Computed values

DFT (PBE) predicts that zinc blende GaBi has a V/N of 33 Å³ per atom.
DFT (PBE) predicts that GeC5Si2 (Cm) (+1% uniaxial strain along [100]) has a V/N of 10 Å³ per atom.
PBEsol+D3 gives In3GaSe3S (P3m1, no. 156) (pressurized to 8 GPa) a V/N of 23 Å³ per atom.
Experiment gives CoFe (Pm-3m) a volume of 11.66 Å³/atom (diffraction). MEAM (force field) predicts that CoFe (Cm, no. 8) has a V/N of 12 Å³ per atom.
PET-OMAD-S (machine-learned potential) predicts that ScGaN2 (Pna2_1, no. 33) has a V/N of 13 Å³ per atom.
DFT (PBE) gives CuInSn (I4mm) a V/N of 22 Å³ per atom.
GFN1-xTB (tight binding) predicts that SiSn (P3m1, no. 156) has a V/N of 28 Å³ per atom.
In the lab, Ta2O5 (Pmmm) shows a volume of 12.73 Å³/atom (diffraction). DFT (LDA) gives Ta2O5 (I4/mmm) a V/N of 18 Å³ per atom.
Experimentally, unstrained Te (P3121) has a volume of 33.94 Å³/atom (diffraction). r2SCAN+D3(BJ)-ATM predicts that t-Te ((0001) in-plane biaxial strain of +1.6%) has a V/N of 35 Å³ per atom.
DFT (PBEsol) predicts that BaSrHfSnO6 (F-43m, no. 216) has a V/N of 14 Å³ per atom.
DFT (PBEsol) predicts that CdZnS2 (P3m1, no. 156) ((11-20) in-plane biaxial strain of -3%) has a V/N of 21 Å³ per atom.
Experiment gives unstrained GaSe (P63/mmc) a volume of 24.24 Å³/atom (diffraction). DFT (LDA) predicts that GaSe (I4/mcm, no. 140) (uniaxial [110] strain of -1.2%) has a V/N of 21 Å³ per atom.
When RbBr (Fm-3m) at ambient pressure is measured, the volume is 40.65 Å³/atom (diffraction). DFT (r2SCAN) predicts that NaCl-type RbBr (pressurized to 4 GPa) has a V/N of 35 Å³ per atom.
rev-vdW-DF2 predicts that MgSn3S4 (Pmm2, no. 25) (pressurized to 4.5 GPa) has a V/N of 22 Å³ per atom.
Experiment gives PbSnO3 (Fd-3m) a volume of 15.39 Å³/atom (diffraction). DFT (PBEsol) predicts that PbSnO3 (Pnma, no. 62) has a V/N of 14 Å³ per atom.
EAM (force field) gives TiMo (C2/m, no. 12) (uniaxial [001] strain of +0.75%) a V/N of 17 Å³ per atom.
PET-MAD-S 1.6 (machine-learned potential) predicts that MgZn2O3 (Cmc21) (-1.5% biaxial strain in the (001) plane) has a V/N of 12 Å³ per atom.
PET-OMAD-S (machine-learned potential) predicts that PbCdS2 (I4/mcm, no. 140) has a V/N of 22 Å³ per atom.
rev-vdW-DF2 gives WMoSeSTe2 (P3m1) (+4.5% biaxial strain in the (0001) plane) a V/N of 24 Å³ per atom.
DFT (PBEsol) predicts that Hf2WMo3N6 (P3m1) (at 1.5 GPa) has a V/N of 10 Å³ per atom.
PET-OMat-S (machine-learned potential) predicts that Ga2Al4NAs5 (P3m1, no. 156) has a V/N of 21 Å³ per atom.
DFT (PBE) predicts that FeCoMn2 (F-43m, no. 216) ((111) in-plane biaxial strain of +1%) has a V/N of 12 Å³ per atom.
SevenNet-l3i5 (machine-learned potential) gives Ni2SnBi (P-6m2) (at 8 GPa) a V/N of 17 Å³ per atom.
r2SCAN+D3(BJ) gives BiS2 (P-3m1) a V/N of 24 Å³ per atom.
DFT (PBE) predicts that SnSi4 (C2, no. 5) has a V/N of 23 Å³ per atom.
DFT (PBE) gives Li2VFeGa (Cmce, no. 64) a V/N of 16 Å³ per atom.
DFT (r2SCAN) gives Sn2Ge5C (R3m) a V/N of 23 Å³ per atom.
rev-vdW-DF2 gives Sn2Ge2SSe3 (Pm, no. 6) a V/N of 25 Å³ per atom.
PET-OMAD-S (machine-learned potential) predicts that BaSrTi2O6 (P4/mmm, no. 123) (uniaxial [001] strain of +0.75%) has a V/N of 12 Å³ per atom.
DFT (PBEsol) gives RuWC2 (P3m1, no. 156) a V/N of 12 Å³ per atom.
DFT (LDA) gives rock salt CaSe (Fm-3m, no. 225) (uniaxial [111] strain of +1.2%) a V/N of 25 Å³ per atom.
DFT (LDA) predicts that PtRu3GeSi3 (Pm, no. 6) has a V/N of 14 Å³ per atom.